formula	symmetry	case	method	remark	result	lab value
inverse perovskite LiBaH3	-	-	DFT (PBEsol)	-	hole mass (harmonic mean over directions) 0.301 m_e	-
Br3 Cd1 Cs1(10-10) surface	P6_3/mmc, #194	20.5 Å thick layer	PET-MAD-S 1.6 (machine-learned potential)	-	surface energy 0.11 J/m2	-
Bi1 Sb1 Te3	C2/m, #12	-	PET-OMAD-S+D3(BJ) (machine-learned potential)	-	volume 30.6 Å³/atom	-
Mg1 O3 Si1	C2/m, #12	-	DFT (PBEsol)	-	volume 9.2 Å³/atom	Mg1 O3 Si1 (Pbca): volume = 10.39 Å³/atom (diffraction)
Cl6 Na3 Y1(11-20) surface	R-3, #148	14.1 Å thick layer	DFT (PBEsol)	-	mean distance to the nearest neighbour 2.627 Å; distance between the film's outermost nuclei 12.89 Å; shortest distance between two atoms 2.509 Å	-
Hf2PSe2Cl	-	sheet	DFT (PBE)	doubtful	work function 5.04 eV	-
Al1 Co1(10-10) surface	R-3m, #166	5.4 Å thick layer	DFT (PBEsol)	-	magnetic moment 0.40 μB/atom	-
hexagonal Lu2O3(0001) surface	-	17.2 Å thick layer	WC	doubtful: it includes the strain energy of another functional's geometry	surface energy 0.96 J/m2	-
ordered Ge0.5Si0.5C(110) surface	I-42d, #122	hydrogen-terminated film, 11.1 Å thick	DFT (PBE)	-	ionization potential 4.79 eV	-
YRu2Si2	I4/mmm	-	DFT (PBE)	-	density of states within about 0.4 eV of the Fermi level 0.487 states/eV per atom	-
O5 Ta2	-	thin (010)-oriented layer, approximately 13 Å thick, with S on the outermost O sites	DFT (PBEsol)	-	density of states within about 0.2 eV of the Fermi level 0.284 states/eV per atom	-
Hf1 O8 Ti1 Zr2	I-4, #82	neutral V_O (3-fold site), relative to the pure elements, supercell of 24 atoms	r2SCAN meta-GGA	-	formation energy 6.30 eV	-
Ag1 In1 Se2(11-20) surface	P3m1, #156	4.3 Å thick layer	DFT (PBEsol)	-	ionization potential 5.68 eV	-
In3 N4 Nb1	Pm-3m, #221	neutral Nb_In, 32-site supercell	DFT (PBEsol)	-	mean outward shift of the defect site's first shell of neighbours -0.077 Å; largest shift of a host atom 0.310 Å	-
O2 Zr1(010) surface	Pnma, #62	8.0 Å thick layer	HSE06 hybrid DFT	-	theoretical band gap 5.94 eV	bulk O2 Zr1 (phase not stated): band gap = 5.8 eV (indirect)
Au1 Mn2 Ni1(110) surface	P4/mmm, #123	8.3 Å thick layer	DFT-LDA	doubtful	spin polarisation near the Fermi level -43.62 %	-
Ag5 Li2(100) surface	C2/m, #12	9.7 Å thick layer	DFT (PBE)	-	mean distance to the nearest neighbour 2.802 Å; distance between the film's outermost nuclei 8.703 Å; shortest distance between two atoms 2.754 Å	-
F6 Ge1 K2(10-10) surface	P-3m1, #164	19.5 Å thick layer	DFT (PBEsol)	-	ionization potential 7.38 eV	-
Cu1 S2 Zn1(11-20) surface	P3m1, #156	7.3 Å thick layer	DFT (PBEsol)	-	surface energy 0.54 J/m2	-
ordered Zr0.5Ti0.5Si2	P2_1/m, #11	-	DFT (PBE)	-	lattice constant a 7.242 Å; lattice constant b 3.628 Å; lattice constant c 7.355 Å	-
Ta2PdS6	C2/m	neutral S vacancy (site 1 of 3), 27-atom cell	rev-vdW-DF2	-	mean outward shift of the defect site's first shell of neighbours 0.140 Å; largest shift of a host atom 0.275 Å	-
Co3NiGe2	Pm	-	DFT (PBEsol)	-	density of states within about 0.4 eV of the Fermi level 0.941 states/eV per atom; spin polarisation near the Fermi level -24.36 %; largest spin moment on one atom 0.655 μB	-
ordered Sn0.5Si0.5O2	Cmmm, #65	-	DFT-LDA	doubtful: it includes the strain energy of another functional's geometry	formation energy -2.50 eV/atom	-
Mg2 N4 Si1 Sn1(100) surface	I-4, #82	4.7 Å thick layer	DFT-LDA	-	ionization potential 4.75 eV	-
S1 Sb2 Se1 Te1	-	neutral V_Te (6-fold site) in a sheet, 20-site supercell	MS2	doubtful	electron affinity 4.57 eV	-
Al2 C2 Ta3 Ti1	P3m1, #156	neutral V_Ta (site 2 of 3), relative to the pure elements, supercell of 32 atoms	DFT-LDA	doubtful: it includes the strain energy of another functional's geometry	formation energy 4.09 eV	-
ordered Ge0.5Si0.5O2	Pc, #7	Ga_Si, substituted fraction x = 1/4	r2SCAN meta-GGA	-	net spin moment of the cell 1 μB; largest spin moment on one atom 0.200 μB	-
As1 Ba6 N2 P1	Fm-3m, #225	-	DFT (PBEsol)	-	elastic Debye temperature 242.6 K	-
MoO3-II	P2_1/m, #11	-	GLLB-SC	-	theoretical band gap 3.35 eV	MoO3 (orthorhombic alpha-MoO3, Pnma): band gap = 3.2 eV
Ge3 Si2 Sn1(100) surface	I-4m2, #119	hydrogen-terminated film, 8.1 Å thick	HSE06 hybrid DFT	-	theoretical band gap 1.53 eV	-
ordered Hf0.5Zr0.5O2	I4_1/a, #88	neutral V_Zr, relative to the pure elements, supercell of 24 atoms	SevenNet-l3i5+D3(BJ) (machine-learned potential)	-	formation energy 14.38 eV	-
zinc-blende GaAs	F-43m	(110) surface, 8.2 Å film	SevenNet-l3i5 (machine-learned potential)	-	surface energy 0.55 J/m2	surface energy = 0.76 J/m² ((110) face, fracture surface energy)